{"formula": "tetragonal Co₄Ga₃Ti", "sg": "I4/mmm", "case": "under 9 GPa pressure", "xc": "DFT-PBEsol", "lattice parameter along the a axis [angstrom]": 3.945, "c [angstrom]": 11.52, "ρ [g cm⁻³]": 9.125, "average nearest-neighbour interatomic distance [angstrom]": 2.433, "⟨d⟩ from the Ga site to its 14 NNs [angstrom]": 2.603}
{"formula": "orthorhombic AsIrTe", "sg": "Pca2₁", "case": "ε_[010] = -0.75%, uniaxial", "xc": "DFT-HSE06", "lattice parameter along the a axis [angstrom]": 6.174, "unit-cell parameter b [angstrom]": 6.128, "c [angstrom]": 6.174, "ρ [g cm⁻³]": 11.22, "average nearest-neighbour interatomic distance [angstrom]": 2.517, "shortest center-to-vertex distance in the Te coordination polyhedron [angstrom]": 2.593, "lab value": "unstrained AsIrTe (pyrite type, Pa-3): density 11.19 g/cm³ (298 K, X-ray density)"}
{"formula": "Nb2Ru3IrCo2", "sg": "Pmm2", "case": "at 10 GPa", "xc": "DFT-r2SCAN", "lattice parameter along the a axis [angstrom]": 3.754, "unit-cell parameter b [angstrom]": 3.802, "c [angstrom]": 7.442, "ρ [g cm⁻³]": 12.49, "average nearest-neighbour interatomic distance [angstrom]": 2.607, "shortest center-to-vertex distance in the Ir coordination polyhedron [angstrom]": 2.631}
{"formula": "rhombohedral BaCu₂Ni", "sg": "R3m", "case": "+1% equibiaxial strain in (0001)", "xc": "DFT-r2SCAN", "lattice parameter along the a axis [angstrom]": 4.243, "c [angstrom]": 16.05, "ρ [g cm⁻³]": 6.431, "average nearest-neighbour interatomic distance [angstrom]": 2.571, "shortest center-to-vertex distance in the Ba coordination polyhedron [angstrom]": 2.899, "longest Ba bond length in the first coordination shell [angstrom]": 2.951}
{"formula": "rhombohedral C₂N₂NbTi₃", "sg": "R3m", "case": "ε_[11-20] = -4.5%, uniaxial", "xc": "DFT-r2SCAN", "lattice parameter along the a axis [angstrom]": 3.047, "c [angstrom]": 30.36, "ρ [g cm⁻³]": 6.060, "average nearest-neighbour interatomic distance [angstrom]": 2.112, "shortest center-to-vertex distance in the Nb coordination polyhedron [angstrom]": 2.167, "longest Nb bond length in the first coordination shell [angstrom]": 2.242}
{"formula": "C20H8N2S4", "sg": "P21/c", "case": "at 1 GPa", "xc": "HSE06+D3", "lattice parameter along the a axis [angstrom]": 11.03, "unit-cell parameter b [angstrom]": 4.957, "c [angstrom]": 17.55, "ρ [g cm⁻³]": 1.768, "average nearest-neighbour interatomic distance [angstrom]": 1.270, "shortest center-to-vertex distance in the H coordination polyhedron [angstrom]": 1.078, "lab value": "C20H8N2S4 (P21/c): a = 11.247, b = 5.014 Å (single crystal, 173.1 K, single-crystal X-ray diffraction, on the paper's own axes)"}
{"formula": "rhombohedral Cr₅Fe₃Mn₃Si₅", "sg": "R3m", "case": "+3% equibiaxial strain in (0001)", "xc": "DFT-r2SCAN", "remark": "doubtful", "lattice parameter along the a axis [angstrom]": 8.355, "c [angstrom]": 9.981, "ρ [g cm⁻³]": 6.050, "average nearest-neighbour interatomic distance [angstrom]": 2.452, "shortest center-to-vertex distance in the Si coordination polyhedron [angstrom]": 2.377, "longest Si bond length in the first coordination shell [angstrom]": 2.999}
{"formula": "trigonal Ge₈Si₃Sn", "sg": "P3m1", "xc": "DFT-PBEsol", "lattice parameter along the a axis [angstrom]": 4.003, "c [angstrom]": 19.83, "ρ [g cm⁻³]": 4.733, "average nearest-neighbour interatomic distance [angstrom]": 2.436}
{"formula": "UAu2Sn", "sg": "R-3m", "xc": "DFT-PBEsol", "lattice parameter along the a axis [angstrom]": 4.915, "c [angstrom]": 12.00, "ρ [g cm⁻³]": 14.89, "average nearest-neighbour interatomic distance [angstrom]": 2.992, "shortest center-to-vertex distance in the Au coordination polyhedron [angstrom]": 2.988, "longest Au bond length in the first coordination shell [angstrom]": 3.013}
{"formula": "rhombohedral Cd₂S₅Se₂Zn₅", "sg": "R3m", "xc": "DFT-r2SCAN", "lattice parameter along the a axis [angstrom]": 3.955, "c [angstrom]": 68.39, "ρ [g cm⁻³]": 4.678, "average nearest-neighbour interatomic distance [angstrom]": 2.376}
{"formula": "trigonal B₂Hf₃N", "sg": "P-3m1", "case": "ε_[0001] = -2.4%, uniaxial", "xc": "DFT-r2SCAN", "lattice parameter along the a axis [angstrom]": 3.333, "c [angstrom]": 8.078, "ρ [g cm⁻³]": 12.20, "average nearest-neighbour interatomic distance [angstrom]": 2.337, "shortest center-to-vertex distance in the B coordination polyhedron [angstrom]": 2.362, "longest B bond length in the first coordination shell [angstrom]": 2.372}
{"formula": "monoclinic F₂NiS₂", "sg": "C2/m", "xc": "r2SCAN+rVV10", "lattice parameter along the a axis [angstrom]": 6.515, "unit-cell parameter b [angstrom]": 3.019, "c [angstrom]": 7.753, "ρ [g cm⁻³]": 3.509, "average nearest-neighbour interatomic distance [angstrom]": 1.944, "conventional unit-cell parameter β [deg]": 93.58}